1. Zr2Sn2S7Se (No. 156): rVV10 calculated smallest direct gap 1.073 eV
2. Sr3LaRuZnO8 (No. 38): TM total magnetic moment per atom 0.21 Bohr magnetons per atom
3. WAs2 (tungsten diarsenide) (No. 36): LAK (remark: doubtful: it includes the strain energy of another functional's geometry) energy relative to the C2/m phase 57.47 meV atom⁻¹
4. Cu8Ga (I4/mmm): hybrid DFT (HSE06) near-Fermi-level density of states (DOS, window half-width ≈ 0.2 eV) 0.241 states/eV per atom
5. HfNiGa2 (No. 63): hybrid DFT (HSE06) calculated bandgap 0.00 eV
6. BaLaNiSbO6 (No. 8): DFT (r2SCAN) highest spin moment of any atom 1.674 μB
7. Ti4GaC3 MAX phase, -2% biaxial strain in the (0001) plane: DFT-PBEsol atomic volume 11.3 A^3/atom
8. CuAg2NbS3Te (No. 9): DFT (r2SCAN) ΔEf -0.56 eV/atom
9. Na2SrSe2 (P-3m1): DFT (r2SCAN) ΔEf -1.69 eV/atom
10. BeSiP2 (No. 38): DFT-PBEsol lowest ω_opt(Γ) (< 0 if imaginary) 121.8 cm^-1
11. W3Ru4Ti (No. 139): DFT-PBEsol bulk modulus 298 GPa
12. La3In3ZrTe8 (No. 166), on the lattice of Y3In3ZrTe8: DFT (r2SCAN) average nearest-neighbor distance ⟨dNN⟩ 3.086 angstrom, ⟨d⟩ from the La site to its 6 NNs 3.176 angstrom
13. Ti4VAl3 (No. 139), on the lattice of Ti4VGa3: DFT (r2SCAN) C44 108.8 GPa, VRH Poisson's ratio 0.317, speed of sound (longitudinal, polycrystalline) 7.154 km s⁻¹, transverse sound velocity vt of the polycrystalline aggregate 3.700 km s⁻¹, ΘD (elastic) 496.5 K
14. rocksaline MgWN2, +2% biaxial strain in the (0001) plane, other dimensions held: hybrid DFT (HSE06) calculated smallest direct gap 2.362 eV, directional harmonic mean hole mass ⟨1/mh*⟩⁻¹ 0.353 mₑ, E_strain 18.70 meV atom⁻¹, mean biaxial stress (tension positive) 15.14 GPa
15. C12H4F4Cl2O2 (No. 2), at 3 GPa: rVV10 (remark: without LO-TO splitting) ω_max(Γ) 3158 cm^-1
16. TaNb2MoS8 (No. 25), at 1.5 GPa: r2SCAN+D3(BJ) calculated bandgap 0.00 eV
17. CrPt (P4/mmm), -3% uniaxial strain along [001], other dimensions held: DFT-PBEsol total magnetic moment per atom 0.00 Bohr magnetons per atom
18. MgSnCSe (No. 39): DFT-PBEsol ΔEf 0.15 eV/atom
19. SiSe2 (silicon(IV) selenide) (No. 20): HISS calculated smallest direct gap 3.314 eV, directional harmonic mean hole mass ⟨1/mh*⟩⁻¹ 2.599 mₑ
20. Mn3Pb (P4mm): rSCAN total magnetic moment per atom 0.00 Bohr magnetons per atom
21. Bi2S3 (bismuth sulphide) (No. 11): DFT (r2SCAN) lowest photon energy hν with α ≥ 10 μm⁻¹ 2.228 eV, reflectivity R(λ = 589 nm) 38.07 %, n at 589 nm 4.200, extinction coefficient k at 589 nm 0.298, n at 193 nm 1.011, extinction coefficient k at 193 nm 1.554
22. C10H2I2O2S2 (No. 14), at 6 GPa: r2SCAN+D3(BJ) directional harmonic mean hole mass ⟨1/mh*⟩⁻¹ 2.401 mₑ
23. Hf6CN5 (No. 12), -2.4% uniaxial strain along [010]: DFT-PBEsol maximum distance from Hf to its first-shell neighbors 2.288 angstrom, average lateral strain 0.637 %
24. MoReS4 (No. 187): DFT (LDA) ΔEf -0.78 eV/atom
25. rhombohedral perovskite LaNiO3, +3% biaxial strain in the (0001) plane: hybrid DFT (HSE06) calculated bandgap 0.00 eV [lab value: unstrained LaNiO3 (R-3c): band gap 0 eV (a metal, no gap)]
26. GdH3 (P63/mmc), +2% biaxial strain in the (0001) plane: DFT-PBEsol total magnetic moment per atom 1.75 Bohr magnetons per atom
27. HfMnCoSn (F-43m), on the lattice of TiMnCoSn: DFT-PBEsol total magnetic moment per atom 0.00 Bohr magnetons per atom
28. C16H16N2S4 (No. 2): HSE06+D3(BJ) (remark: doubtful) electron effective mass m* 3.71 mₑ
29. rutile vanadium(IV) oxide (No. 136): r2SCAN+D3(BJ) near-Fermi-level density of states (DOS, window half-width ≈ 0.4 eV) 0.459 states/eV per atom, degree of spin polarisation around EF 99.53 %, highest spin moment of any atom 0.955 μB
30. Mo2CrMn (No. 225): r2SCAN+SOC near-Fermi-level density of states (DOS, window half-width ≈ 0.2 eV) 0.922 states/eV per atom
31. Mn2SiSe4 (I-42m): DFT (LDA) calculated smallest direct gap 1.590 eV
32. FeCuSe3 (R-3): DFT-PBEsol total magnetic moment per atom 0.00 Bohr magnetons per atom